{"formula": "cubic intermetallic Ca4Y3Ir3", "sg": "Im-3m", "xc": "r2SCAN", "magnetic moment per atom [μ_B/atom]": 0.00}
{"formula": "Mn2CuH5", "sg": "Imm2", "xc": "r2SCAN", "ΔE_f [eV atom⁻¹]": 0.06}
{"formula": "cubic SrNi2F6 (strontium nickel fluoride)", "sg": "Fm-3m", "xc": "r2SCAN+U", "mean atomic volume [Å^3/atom]": 13.7}
{"formula": "perovskite NdScO3", "xc": "r2SCAN", "density [g/cm^3]": 6.07, "E_hull (compound itself excluded from the hull) [meV atom⁻¹]": -47, "experiment": "density = 6.122 g/cm³ (perovskite, from unit-cell volume)"}
{"formula": "rhombohedral FeScO3 (iron scandium oxide)", "sg": "R3m", "xc": "r2SCAN+U+rVV10", "density [g/cm^3]": 4.40, "E_hull (compound itself excluded from the hull) [meV atom⁻¹]": 54}
{"formula": "monoclinic Tl2SnS3 (thallium tin sulfide)", "sg": "C2/m", "xc": "r2SCAN", "energy released on O2 uptake [eV per molecule]": 4.07, "first-step gravimetric O2 capacity [%]": 15.4}
{"formula": "orthorhombic Sr2Lu2O5 (strontium lutetium oxide)", "sg": "Cmcm", "xc": "HSE06", "theoretical min. direct gap [eV]": 4.95, "density [g/cm^3]": 7.49, "E_hull (compound itself excluded from the hull) [meV atom⁻¹]": 48}
{"formula": "trigonal TiVGaN (titanium vanadium gallium nitride)", "sg": "P-3m1", "xc": "r2SCAN", "mean atomic volume [Å^3/atom]": 12.2}
{"formula": "monoclinic Cu2IrO3 (copper iridium oxide)", "sg": "C2/m", "xc": "r2SCAN+rVV10", "mean atomic volume [Å^3/atom]": 11.6}
{"formula": "triclinic P4S14", "sg": "P-1", "xc": "r2SCAN", "mean atomic volume [Å^3/atom]": 31.4}
{"formula": "La2CuZn4", "sg": "P4/nmm", "xc": "r2SCAN", "magnetic moment per atom [μ_B/atom]": 0.00}
{"formula": "cubic intermetallic Li2ZrPt", "sg": "F-43m", "xc": "PBE", "mean atomic volume [Å^3/atom]": 16.4}
{"formula": "trigonal intermetallic BaMg2Bi2", "sg": "P-3m1", "xc": "r2SCAN+rVV10", "density [g/cm^3]": 5.93, "atomization energy per atom [eV atom⁻¹]": 2.98, "experiment": "density = 5.95 g/cm³ (Al2CaSi2 type, X-ray density)"}
{"formula": "tetragonal ScMgGe (scandium magnesium germanide)", "sg": "P4/nmm", "xc": "r2SCAN", "bulk modulus K [GPa]": 75}
{"formula": "NH4VCl3", "sg": "P-3", "xc": "r2SCAN+rVV10", "mean atomic volume [Å^3/atom]": 13.8}
{"formula": "rhombohedral LaH2Br", "sg": "R-3m", "xc": "HSE06", "theoretical band gap [eV]": 3.16}
{"formula": "orthorhombic Lu10O11(SeO3)4", "sg": "Aea2", "xc": "PBEsol", "magnetic moment per atom [μ_B/atom]": 0.00}
{"formula": "monoclinic Y4MnFe3O12 (yttrium manganese iron oxide)", "sg": "P21/c", "xc": "r2SCAN", "ΔE_f [eV atom⁻¹]": -2.86}
{"formula": "LiBe4Zn", "sg": "F-43m", "xc": "r2SCAN", "magnetic moment per atom [μ_B/atom]": 0.00}
{"formula": "SmGa", "sg": "Cmcm", "xc": "PBEsol", "ΔE(f → empty bands) in the Hubbard-I limit [eV]": 5.1}
{"formula": "monoclinic Ca2Ir2PdSi (calcium iridium palladium silicide)", "sg": "C2/m", "xc": "r2SCAN", "magnetic moment per atom [μ_B/atom]": 0.00}
{"formula": "Th3PaO8", "sg": "P4/mmm", "xc": "r2SCAN", "density [g/cm^3]": 10.12, "atomization energy per atom [eV atom⁻¹]": 8.00, "electronic density of states at the Fermi level N(E_F) [per eV per atom]": 0.119}
{"formula": "cubic Ir2Si (iridium silicide)", "sg": "Fm-3m", "xc": "r2SCAN", "magnetic moment per atom [μ_B/atom]": 0.00}
{"formula": "monoclinic AgBi2O2I3", "sg": "P21/m", "xc": "r2SCAN+rVV10", "magnetic moment per atom [μ_B/atom]": 0.00}
{"formula": "cubic Mn2O3", "xc": "r2SCAN+U", "maximum local magnetic moment [μB]": 3.49, "μ_0M_s [T]": 1.76, "Fermi-level spin polarization magnitude [%]": 100, "energy of the lowest non-ferromagnetic order relative to the ferromagnetic state [meV per magnetic atom]": 13, "experiment": "Mn2O3 (Pbca): ordered moment = 3.5 μB (for Mn, 2 K, neutron powder diffraction)"}
{"formula": "tetragonal Ti3Pt4Sb4 (titanium platinum antimonide)", "sg": "I-42m", "xc": "HSE06 with spin-orbit coupling", "theoretical band gap [eV]": 1.38}
{"formula": "orthorhombic BaBiO2Cl", "sg": "Cmcm", "xc": "HSE06", "ΔE_f [eV atom⁻¹]": -2.06}
{"formula": "cubic intermetallic HoMg", "sg": "Pm-3m", "xc": "PBE", "ΔE_f [eV atom⁻¹]": -0.07}
{"formula": "monoclinic Li4P2Se6", "sg": "C2/m", "xc": "r2SCAN+D4", "theoretical band gap [eV]": 2.13}
{"formula": "K4Cr5Se7S3", "sg": "Cm", "xc": "r2SCAN", "density [g/cm^3]": 3.99, "E_hull (compound itself excluded from the hull) [meV atom⁻¹]": 17, "atomization energy per atom [eV atom⁻¹]": 3.60, "electronic density of states at the Fermi level N(E_F) [per eV per atom]": 0.27}
{"formula": "orthorhombic ordered Hf0.5Zr0.5Br2", "sg": "Pmn21", "xc": "r2SCAN+rVV10", "density [g/cm^3]": 6.38, "E_hull (compound itself excluded from the hull) [meV atom⁻¹]": 30, "atomization energy per atom [eV atom⁻¹]": 4.51}
{"formula": "rhombohedral Ac2NiMnO6 (actinium nickel manganese oxide)", "sg": "R-3", "xc": "HSE06", "mean atomic volume [Å^3/atom]": 12.0}